Computed values

ordered Hf<sub>0.75</sub>Ti<sub>0.25</sub>O<sub>2</sub> (P-4m2) by DFT-r2SCAN -> unit cell dimension a 3.521 Å, c lattice constant 10.33 Å, mass density 9.227 g/cm^3, average nearest-neighbour interatomic distance 2.013 Å
N1 Pb1 Sc1 Ti1 (P-3m1), P-3m1 site ordering, fraction of unlike pairs = 0% by DFT-r2SCAN -> unit cell dimension a 3.271 Å, c lattice constant 14.07 Å, mass density 8.003 g/cm^3, average nearest-neighbour interatomic distance 2.392 Å
Co2 Ni1 Rh1 (Pmm2), (001)-plane biaxial strain: -0.75% by DFT-PBEsol -> unit cell dimension a 2.532 Å, unit-cell parameter b 4.031 Å, c lattice constant 4.412 Å, mass density 10.31 g/cm^3, average nearest-neighbour interatomic distance 2.472 Å, shortest bond length from Co to its first coordination sphere 2.459 Å
Sb4 Se3 (R-3m) by r2SCAN+D3(BJ) -> unit cell dimension a 4.117 Å, c lattice constant 80.85 Å, mass density 6.078 g/cm^3, average nearest-neighbour interatomic distance 2.851 Å
Heusler TiCu<sub>2</sub>Al, (111)-plane biaxial strain: +1.2% by DFT-r2SCAN -> unit cell dimension a 6.020 Å, mass density 6.149 g/cm^3, average nearest-neighbour interatomic distance 2.572 Å, shortest bond length from Ti to its first coordination sphere 2.585 Å, maximum distance from Ti to its first-shell neighbors 2.614 Å, strain component in the direction normal to (111) -0.562 %; vs experimental value: unstrained TiCu2Al (Fm-3m): a = 6.024 Å (diffraction)
Pt4 Rh1 V3 (Amm2), at a pressure of 4 GPa by DFT-r2SCAN -> unit cell dimension a 4.364 Å, unit-cell parameter b 5.383 Å, c lattice constant 9.496 Å, mass density 15.43 g/cm^3, average nearest-neighbour interatomic distance 2.658 Å, shortest bond length from Pt to its first coordination sphere 2.649 Å
O2 Pb1 (I4<sub>1</sub>/amd) by DFT-r2SCAN -> unit cell dimension a 4.228 Å, c lattice constant 10.75 Å, mass density 8.271 g/cm^3, average nearest-neighbour interatomic distance 2.171 Å, shortest bond length from O to its first coordination sphere 2.171 Å, maximum distance from O to its first-shell neighbors 2.176 Å; vs experimental value: O2 Pb1 (tetragonal, P42/mnm): density = 9375 kg/m³ (293 K)
HfCo5 (F-43m) by DFT-r2SCAN -> unit cell dimension a 6.691 Å, mass density 10.49 g/cm^3, average nearest-neighbour interatomic distance 2.500 Å
LuScMn4C4 (F222) by DFT-r2SCAN -> unit cell dimension a 6.202 Å, unit-cell parameter b 8.092 Å, c lattice constant 8.607 Å, mass density 7.499 g/cm^3, average nearest-neighbour interatomic distance 1.988 Å, shortest bond length from C to its first coordination sphere 1.871 Å
Ti2Co5NiAl4 (I4/mmm), +1.5% uniaxial strain along [001] by DFT-r2SCAN -> unit cell dimension a 4.092 Å, c lattice constant 17.14 Å, mass density 6.444 g/cm^3, average nearest-neighbour interatomic distance 2.483 Å, shortest bond length from Ti to its first coordination sphere 2.483 Å, maximum distance from Ti to its first-shell neighbors 2.510 Å
ordered ZrCuGe<sub>0.5</sub>Si<sub>0.5</sub>Sb (P-4m2) by DFT-r2SCAN -> unit cell dimension a 3.836 Å, c lattice constant 10.08 Å, mass density 7.318 g/cm^3, average nearest-neighbour interatomic distance 2.715 Å
Al5 Ti1 W2 (P4/mmm) by DFT-r2SCAN -> unit cell dimension a 3.869 Å, c lattice constant 8.097 Å, mass density 7.543 g/cm^3, average nearest-neighbour interatomic distance 2.735 Å, shortest bond length from Ti to its first coordination sphere 2.735 Å, maximum distance from Ti to its first-shell neighbors 2.802 Å
In4SeS (Amm2) by DFT-r2SCAN -> unit cell dimension a 6.029 Å, unit-cell parameter b 4.038 Å, c lattice constant 12.73 Å, mass density 6.111 g/cm^3, average nearest-neighbour interatomic distance 2.824 Å, shortest bond length from In to its first coordination sphere 2.779 Å
As1 Gd1 O1 Zn1 (P4/nmm) by DFT-PBEsol -> unit cell dimension a 3.939 Å, c lattice constant 8.783 Å, mass density 7.642 g/cm^3, average nearest-neighbour interatomic distance 2.404 Å; vs experimental value: a = 3.976, c = 8.892 Å (single crystal, single-crystal X-ray diffraction)
Ba1 Hf1 O6 Sr1 V1 (F-43m), non-spin-polarized by DFT-PBEsol -> unit cell dimension a 7.973 Å, mass density 7.213 g/cm^3, average nearest-neighbour interatomic distance 2.117 Å
Sc4CSeS2 (P-1), +1.2% biaxial strain in the (001) plane by DFT-r2SCAN -> unit cell dimension a 7.266 Å, unit-cell parameter b 7.352 Å, c lattice constant 7.318 Å, mass density 3.993 g/cm^3, average nearest-neighbour interatomic distance 2.463 Å, shortest bond length from C to its first coordination sphere 2.310 Å